{"compound": "trigonal SSeW", "space_group": "P3m1", "method": "MS2", "calculated band gap [eV]": 0.65, "experiment": "SSeW (P3m1): optical gap = 1.89 eV (film, 1 layer, 4 K, reflectance contrast and photoluminescence)"}
{"compound": "K4AgAuBi2", "space_group": "C2/m", "method": "MACE-MPA-0 (machine-learned potential)", "vt (polycrystal) [km s⁻¹]": 1.295, "Debye temperature from elastic constants [K]": 129.8}
{"compound": "Mo4SeTe7", "space_group": "P3m1", "system": "As substituting for Te (site 3 of 7), 1 in 21", "method": "rev-vdW-DF2", "ΔE_sub [eV]": 0.58}
{"compound": "Sb2Te3", "system": "neutral Te vacancy (3-fold site) in a sheet, 35-atom cell", "method": "HSE06", "VBM depth below vacuum [eV]": 4.85}
{"compound": "tetragonal AlAs3Ga4P2", "space_group": "I-4m2", "system": "(100) face, 3.9 Å film", "method": "LDA", "electron affinity [eV]": 3.87}
{"compound": "Sr2CN2Cl2", "space_group": "C2/m", "system": "(010) surface, 4.2 Å film", "method": "r2SCAN+D4", "VBM depth below vacuum [eV]": 5.40}
{"compound": "monoclinic AlAs2Ga3P2", "space_group": "Cm", "system": "(010) face, 7.9 Å film", "method": "PBEsol", "VBM depth below vacuum [eV]": 5.27}
{"compound": "LaYNb2O8", "space_group": "C2", "system": "H substituting for O (site 1 of 4), 6.25% H", "method": "HSE06@PBE", "calculated widest gap in the density of states around EF [eV]": 3.998}
{"compound": "monoclinic NiPZr2", "space_group": "P21/m", "system": "(010) face, 3.6 Å film", "method": "LDA", "remark": "doubtful: it includes the strain energy of another functional's geometry", "γ_surf [J/m^2]": 2.37}
{"compound": "rhombohedral AlN2Sc", "space_group": "R3m", "system": "(11-20) face, 8.1 Å film", "method": "LDA", "γ_surf [J/m^2]": 1.72}
{"compound": "trigonal BiGeSb3Te7", "space_group": "P3m1", "system": "neutral Te monovacancy (V(Te)) (site 6 of 7), 36-atom cell", "method": "rev-vdW-DF2", "average outward displacement of the defect's nearest neighbors [Å]": -0.158, "maximum displacement of a host atom from its unrelaxed position [Å]": 0.389}
{"compound": "hexagonal HfN2Zr", "space_group": "P-6m2", "method": "PET-OMAD-S (machine-learned potential)", "polycrystalline shear modulus in the Voigt-Reuss-Hill approximation [GPa]": 148.6, "VRH Young's modulus [GPa]": 368.4, "elastic stiffness coefficient c11 [GPa]": 443.6, "elastic stiffness coefficient c12 [GPa]": 149.2, "elastic stiffness coefficient c13 [GPa]": 118.2, "elastic stiffness coefficient c33 [GPa]": 459.9}
{"compound": "rhombohedral Sb3ScSeTe2", "space_group": "R3m", "method": "r2SCAN+D3(BJ)-ATM", "remark": "doubtful", "DOS near EF (about ±0.2 eV) [states/eV per atom]": 0.110}
{"compound": "LuVSe4", "space_group": "I41/amd", "method": "LAK", "remark": "doubtful: it includes the strain energy of another functional's geometry", "formation energy [eV per atom]": -1.01}
{"compound": "Mg3Zn3SSe5", "space_group": "Cm", "system": "(010) surface, 12.3 Å film", "method": "PBE", "γ_surf [J/m^2]": 0.35}
{"compound": "AlBN2", "space_group": "P-4m2", "system": "Zn substituting for Al, 1 in 8", "method": "PBE", "lattice parameter along the a axis [Å]": 2.797, "c-axis lattice parameter [Å]": 4.207, "mean dopant-site bond length (CN = 4) [Å]": 1.950, "relative change in volume per atom [%]": 0.425}
{"compound": "rhombohedral CuRu", "space_group": "R-3m", "method": "AM05", "volume [Å3/atom]": 12.5}
{"compound": "rhombohedral AsIn2N", "space_group": "R3m", "system": "N-site O (O(N)), under -2% of biaxial strain in the (0001) plane (on the ordered crystal's own axes), 1 in 7", "method": "PBE+D3(BJ)", "DOS near EF (about ±0.4 eV) [states/eV per atom]": 0.248}
{"compound": "cubic Al3Co4Fe", "space_group": "Im-3m", "system": "neutral antisite Al on the Co sublattice (Al(Co)), 32-atom cell", "method": "PBE", "remark": "doubtful: the average over energy may be far from the value at the Fermi level itself, and can even change the other way", "DOS near EF (about ±0.4 eV) [states/eV per atom]": 0.467, "spin polarisation in the vicinity of the Fermi level [%]": 22.44}
{"compound": "rhombohedral N5NbTi4", "space_group": "R-3m", "method": "PBEsol", "lattice parameter along the a axis [Å]": 2.989, "c-axis lattice parameter [Å]": 36.98}
{"compound": "orthorhombic GePd4Pt2Si2", "space_group": "Amm2", "system": "Pt-site Fe (Fe(Pt)) (4-fold site), 1 in 8", "method": "PBE", "lattice parameter along the a axis [Å]": 3.601, "lattice parameter b [Å]": 11.22, "c-axis lattice parameter [Å]": 6.616, "mean dopant-site bond length (CN = 4) [Å]": 2.417, "relative change in volume per atom [%]": -1.186}
{"compound": "ScNbC2", "space_group": "R-3m", "method": "PBEsol", "DOS near EF (about ±0.2 eV) [states/eV per atom]": 0.161, "Fermi velocity averaged over the Fermi surface [10⁵ m/s]": 5.363}
{"compound": "monoclinic Al2AsP", "space_group": "Cm", "system": "neutral As monovacancy (V(As)) (site 3 of 3), 48-atom cell", "method": "LDA", "calculated widest gap in the density of states around EF [eV]": 0.663, "calculated E_LUMO − E_HOMO [eV]": 0.000}
{"compound": "tetragonal CaCd3Ge", "space_group": "P4/nmm", "method": "PBE", "remark": "doubtful: it includes the strain energy of another functional's geometry", "formation energy [eV per atom]": -0.16}
{"compound": "trigonal C2GeSi", "space_group": "P3m1", "system": "C-site As (As(C)) (next to 3 Si), 1 in 18", "method": "PBE+D3", "calculated widest gap in the density of states around EF [eV]": 0.953, "calculated E_LUMO − E_HOMO [eV]": 0.000}
{"compound": "BiSbTa2Se8", "system": "sheet", "method": "PBEsol", "formation energy [eV per atom]": -0.38}
{"compound": "monoclinic CGe2Si2Sn", "space_group": "Cm", "system": "(010) face, 5.5 Å film", "method": "PBE", "DOS near EF (about ±0.2 eV) [states/eV per atom]": 0.354}
{"compound": "tetragonal SiSn", "space_group": "I-4m2", "system": "Sn-site Ga (Ga(Sn)) (next to 2 Si and 2 Sn), 16.7% Ga", "method": "PBE", "DOS near EF (about ±0.4 eV) [states/eV per atom]": 0.179}
{"compound": "cubic tin disulfide", "space_group": "Fd-3m", "system": "(001) face, 5.2 Å film", "method": "PBEsol", "VBM depth below vacuum [eV]": 5.91, "experiment": "SnS2 (2H polytype, hexagonal layered, P-3m1): ionisation energy = 6.44 eV (single crystal, (001) face, 300 K, XPS valence band and secondary electron cut-off)"}
{"compound": "In2AsSb", "space_group": "P3m1", "system": "(11-20) surface, 8.9 Å film", "method": "PET-OMAD-S (machine-learned potential)", "γ_surf [J/m^2]": 0.38}
{"compound": "orthorhombic HfMo", "space_group": "Cmmm", "system": "(010) face, 9.8 Å film", "method": "optB86b-vdW", "calculated band gap [eV]": 0.00}
{"compound": "hexagonal GaTi2", "space_group": "P63/mmc", "method": "PBEsol", "volume [Å3/atom]": 15.6, "experiment": "volume = 16.15 Å³/atom (diffraction)"}